## WSeO6 (P312)
RPA@r2SCAN results
excess enthalpy over a mechanical mixture of P6322 SeO3 and P6322 WO3: -43.30 meV/atom

## barium zinc oxide (BaZnO2) (Pna21)
r2SCAN+D3(BJ) results
atomic volume: 16.8 Å3/atom
observed: BaZnO2 (P3121): volume 16.84 Å³/atom (diffraction)

## Bi3SbS2Se2Te2 (Pm)
PET-OMat-S (machine-learned potential) results
remark: doubtful: it includes the strain energy of another functional's geometry
excess enthalpy over a mechanical mixture of P21/m Sb2SSeTe and P21/m Bi2SSeTe: 3.389 meV/atom

## W2Al (P-3m1), (11-20) surface, 11.1 Å film
PBEsol results
E_vac − E_F: 4.91 eV

## intermetallic Pd5Cu4 (I4/mmm), (110) facet, 5.7 Å film
r2SCAN results
average DOS within approximately ±0.2 eV of the Fermi level: 0.825 states/eV per atom

## lisiguangite (CuPtBiS3), Se dopant on a S site (next to 1 Cu and 2 Pt), 1 in 24
HSE06 results
remark: doubtful: the cell isn't fully relaxed
calculated widest band gap in the vicinity of the Fermi level: 1.431 eV
calculated ε(lowest unoccupied) − ε(highest occupied): 1.431 eV

## intermetallic YSc8 (I4/mmm)
PET-OMat-S (machine-learned potential) results
modulus of rigidity (Hill average): 20.30 GPa
E_VRH: 53.23 GPa
single-crystal elastic constant C11: 81.31 GPa
single-crystal elastic constant C12: 19.68 GPa
single-crystal elastic constant C13: 40.12 GPa
single-crystal elastic constant C33: 60.46 GPa

## HfPt3Se5Te3 (P3m1), neutral Se-site vacancy (site 2 of 5), 36-atom cell, from the pure elements
rVV10 results
energy of formation: 1.71 eV